Simulation summary

tetragonal ordered Al0.5Ga0.5P (No. 115), -1% isotropic strain within the (001) plane by GGA-PBEsol => lattice parameter along the a axis 3.821 angstrom, unit cell dimension c 16.50 angstrom, mass density 3.282 g/cm³, mean nearest-neighbor separation 2.353 angstrom, min. P–1NN distance 2.348 angstrom, maximum first-shell bond length around phosphorus 2.359 angstrom
orthorhombic ordered Hf0.75Zr0.25 (No. 25) by GGA-PBEsol => lattice parameter along the a axis 3.170 angstrom, cell length b 5.024 angstrom, unit cell dimension c 5.480 angstrom, mass density 11.92 g/cm³, mean nearest-neighbor separation 3.104 angstrom
orthorhombic PtPdSi2 (No. 31), +0.5% [100] uniaxial strain by GGA-PBEsol => lattice parameter along the a axis 3.577 angstrom, cell length b 5.535 angstrom, unit cell dimension c 5.954 angstrom, mass density 10.08 g/cm³, mean nearest-neighbor separation 2.422 angstrom, min. Pt–1NN distance 2.431 angstrom
orthorhombic BaPbHfZrO6 (No. 47), -1% [010] uniaxial strain by r²SCAN => lattice parameter along the a axis 4.177 angstrom, cell length b 5.835 angstrom, unit cell dimension c 5.918 angstrom, mass density 8.177 g/cm³, mean nearest-neighbor separation 2.245 angstrom, min. Pb–1NN distance 2.917 angstrom
monoclinic TlZnVO4 (No. 4) by PBE+U => lattice parameter along the a axis 8.933 angstrom, cell length b 5.815 angstrom, unit cell dimension c 9.542 angstrom, conventional unit cell angle β 90.50 °
Mo3Se5Te, sheet by r²SCAN => lattice parameter along the a axis 3.359 angstrom, cell length b 17.42 angstrom, mean nearest-neighbor separation 2.551 angstrom, z_max − z_min of the atomic positions 3.558 angstrom
α-quartz-type iron phosphate (No. 152), -0.5% isotropic strain within the (11-20) plane by GGA-PBEsol (remark: not the ground state) => lattice parameter along the a axis 5.091 angstrom, unit cell dimension c 11.25 angstrom, mass density 2.965 g/cm³, mean nearest-neighbor separation 1.595 angstrom, min. P–1NN distance 1.542 angstrom, maximum first-shell bond length around phosphorus 1.545 angstrom [lab value: unstrained FePO4 (quartz type (C8), P3121): a = 5.04 Å; unstrained FePO4 (α, trigonal, P3121): density = 3.02 g/cm³]
monoclinic Ti3MoSi3Ge (No. 6), -1% [100] uniaxial strain by r²SCAN => lattice parameter along the a axis 4.416 angstrom, cell length b 3.541 angstrom, unit cell dimension c 7.520 angstrom, mass density 5.597 g/cm³, mean nearest-neighbor separation 2.568 angstrom, min. Ge–1NN distance 2.617 angstrom
NaNiO2 (P21/c), +1% biaxial strain in the (001) plane by GGA-PBEsol => lattice parameter along the a axis 5.457 angstrom, cell length b 3.036 angstrom, unit cell dimension c 5.007 angstrom, mass density 4.765 g/cm³, mean nearest-neighbor separation 1.999 angstrom, min. Na–1NN distance 2.281 angstrom [lab value: unstrained NaNiO2 (monoclinic low-temperature form, C2/m): density = 4.72 g/cm³]
K2SnCl6 (Fm-3m) by LDA => lattice parameter along the a axis 9.623 angstrom, mass density 3.053 g/cm³, mean nearest-neighbor separation 2.634 angstrom [lab value: a = 9.98 Å (K2PtCl6 type), density = 2.687 g/cm³ (specific gravity)]
rhombohedral ScInO3 (No. 155), external pressure of 6 GPa by GGA-PBEsol => lattice parameter along the a axis 5.354 angstrom, unit cell dimension c 14.22 angstrom, mass density 5.864 g/cm³, mean nearest-neighbor separation 2.071 angstrom, min. Sc–1NN distance 2.045 angstrom, maximum first-shell bond length around scandium 2.162 angstrom
trigonal TaPb2CGe2 (No. 156), external pressure of 1.5 GPa by GGA-PBE => lattice parameter along the a axis 3.336 angstrom, unit cell dimension c 13.89 angstrom, mass density 9.331 g/cm³, mean nearest-neighbor separation 2.491 angstrom, min. Pb–1NN distance 2.304 angstrom, maximum first-shell bond length around lead 3.336 angstrom
InAl3O6 (Cm), -0.5% biaxial strain in the (001) plane by GGA-PBE => lattice parameter along the a axis 12.34 angstrom, cell length b 3.054 angstrom, unit cell dimension c 5.879 angstrom, mass density 4.484 g/cm³, mean nearest-neighbor separation 1.831 angstrom, min. O–1NN distance 1.758 angstrom
orthorhombic CsGeI2Br (No. 47), -1.6% isotropic strain within the (001) plane by GGA-PBEsol => lattice parameter along the a axis 4.264 angstrom, cell length b 5.373 angstrom, unit cell dimension c 8.034 angstrom, mass density 4.865 g/cm³, mean nearest-neighbor separation 3.057 angstrom, min. I–1NN distance 2.992 angstrom
scheelite-type strontium tungstate, external pressure of 4 GPa by GGA-PBE => lattice parameter along the a axis 5.401 angstrom, unit cell dimension c 11.84 angstrom, mass density 6.449 g/cm³, mean nearest-neighbor separation 1.921 angstrom, min. W–1NN distance 1.794 angstrom, maximum first-shell bond length around tungsten 1.794 angstrom [lab value: SrWO4 (scheelite type, I41/a) at ambient pressure: a = 5.4, c = 11.91 Å; SrWO4 (scheelite, I41/a) at ambient pressure: density = 6.354 g/cm³]
monoclinic Mo12Pt2AgAl (No. 10), -3% isotropic strain within the (010) plane by GGA-PBE => lattice parameter along the a axis 6.865 angstrom, cell length b 5.117 angstrom, unit cell dimension c 6.873 angstrom, mass density 11.53 g/cm³, mean nearest-neighbor separation 2.513 angstrom, min. Al–1NN distance 2.681 angstrom
monoclinic ordered MoSe0.75Te1.25 (No. 6) by r2SCAN+D3(BJ) => lattice parameter along the a axis 6.162 angstrom, cell length b 3.418 angstrom, unit cell dimension c 13.59 angstrom, mass density 7.309 g/cm³, mean nearest-neighbor separation 2.643 angstrom, conventional unit cell angle β 92.55 °
Ge2Si3 (C2/m) by r²SCAN => lattice parameter along the a axis 12.95 angstrom, cell length b 3.911 angstrom, unit cell dimension c 9.562 angstrom, mass density 3.616 g/cm³, mean nearest-neighbor separation 2.372 angstrom, conventional unit cell angle β 119.5 °
monoclinic CoZnO2 (No. 8) by GGA-PBEsol => lattice parameter along the a axis 11.87 angstrom, cell length b 3.207 angstrom, unit cell dimension c 7.510 angstrom, mass density 5.631 g/cm³, mean nearest-neighbor separation 1.946 angstrom, conventional unit cell angle β 104.6 °
PbGeCSi (Pm), +1.5% biaxial strain in the (001) plane by GGA-PBEsol => lattice parameter along the a axis 6.827 angstrom, cell length b 3.218 angstrom, unit cell dimension c 8.138 angstrom, mass density 6.102 g/cm³, mean nearest-neighbor separation 2.092 angstrom, min. Ge–1NN distance 2.370 angstrom
rhombohedral In2Ga2P3As (No. 160) by r²SCAN => lattice parameter along the a axis 4.046 angstrom, unit cell dimension c 39.93 angstrom, mass density 4.724 g/cm³, mean nearest-neighbor separation 2.453 angstrom, min. Ga–1NN distance 2.367 angstrom, maximum first-shell bond length around gallium 2.445 angstrom
WMoS3Se (P3m1), -3% uniaxial strain along [0001] by PBE+D3(BJ) => lattice parameter along the a axis 3.188 angstrom, unit cell dimension c 11.88 angstrom, mass density 7.224 g/cm³, mean nearest-neighbor separation 2.423 angstrom, min. S–1NN distance 2.403 angstrom, maximum first-shell bond length around sulfur 2.404 angstrom
CuO (P42/mmc) by GGA-PBE => lattice parameter along the a axis 2.945 angstrom, unit cell dimension c 5.159 angstrom, mass density 5.904 g/cm³, mean nearest-neighbor separation 1.957 angstrom, min. Cu–1NN distance 1.957 angstrom, maximum first-shell bond length around copper 1.957 angstrom [lab value: CuO (tenorite, C2/c): density = 6.4 g/cm³]
orthorhombic Pt3NiAl2 (No. 51) by GGA-PBE => lattice parameter along the a axis 16.40 angstrom, cell length b 3.815 angstrom, unit cell dimension c 5.446 angstrom
orthorhombic tungsten diphosphide, -0.5% isotropic strain within the (100) plane by GGA-PBE => lattice parameter along the a axis 3.199 angstrom, cell length b 11.15 angstrom, unit cell dimension c 4.978 angstrom, mass density 9.190 g/cm³, mean nearest-neighbor separation 2.272 angstrom, min. P–1NN distance 2.162 angstrom [lab value: WP2 (orthorhombic Cmc2_1, Cmc21): a = 3.164, c = 4.98 Å (powder X-ray diffraction, on the paper's own axes); unstrained WP2 (MoP2 type, Cmc21): density = 9.17 g/cm³]
PdMoTe4 (P-3m1) by rev-vdW-DF2 => lattice parameter along the a axis 3.831 angstrom, unit cell dimension c 11.95 angstrom, mass density 7.792 g/cm³, mean nearest-neighbor separation 2.726 angstrom, min. Mo–1NN distance 2.777 angstrom, maximum first-shell bond length around molybdenum 2.777 angstrom
cubic lanthanum aluminate (No. 221), -1.5% [111] uniaxial strain by GGA-PBEsol => lattice parameter along the a axis 3.770 angstrom, mass density 6.632 g/cm³, mean nearest-neighbor separation 2.038 angstrom, min. Al–1NN distance 1.885 angstrom, maximum first-shell bond length around aluminum 1.885 angstrom, average Poisson strain 0.311 % [lab value: unstrained LaAlO3 (perovskite, Pm-3m): a = 3.778 Å; unstrained LaAlO3 (perovskite, R-3c): density = 6.532 g/cm³ (from unit-cell volume)]
tetragonal TiSi3C4 (No. 115), -1.2% [001] uniaxial strain by GGA-PBEsol => lattice parameter along the a axis 3.138 angstrom, unit cell dimension c 8.871 angstrom, mass density 3.426 g/cm³, mean nearest-neighbor separation 1.903 angstrom, min. Ti–1NN distance 2.005 angstrom, maximum first-shell bond length around titanium 2.005 angstrom
trigonal Na2CoGaO4 (No. 164), external pressure of 20 GPa by GGA-PBE => lattice parameter along the a axis 2.874 angstrom, unit cell dimension c 10.14 angstrom, mass density 5.463 g/cm³, mean nearest-neighbor separation 2.021 angstrom, min. Co–1NN distance 1.916 angstrom, maximum first-shell bond length around cobalt 1.916 angstrom
monoclinic WTi3Si4 (No. 6), +1% [100] uniaxial strain by GGA-PBEsol => lattice parameter along the a axis 4.972 angstrom, cell length b 3.645 angstrom, unit cell dimension c 6.327 angstrom, mass density 6.370 g/cm³, mean nearest-neighbor separation 2.463 angstrom, min. Si–1NN distance 2.389 angstrom
MgCdZnO3 (P3m1), -1% biaxial strain in the (11-20) plane by GGA-PBEsol => lattice parameter along the a axis 3.083 angstrom, unit cell dimension c 7.627 angstrom, mass density 6.553 g/cm³, mean nearest-neighbor separation 2.144 angstrom, min. O–1NN distance 2.101 angstrom, maximum first-shell bond length around oxygen 2.327 angstrom
orthorhombic Ba3ZrTi2O9 (No. 25) by GGA-PBE => lattice parameter along the a axis 4.102 angstrom, cell length b 12.16 angstrom, unit cell dimension c 4.222 angstrom, mass density 5.859 g/cm³, mean nearest-neighbor separation 2.130 angstrom, min. Ti–1NN distance 1.811 angstrom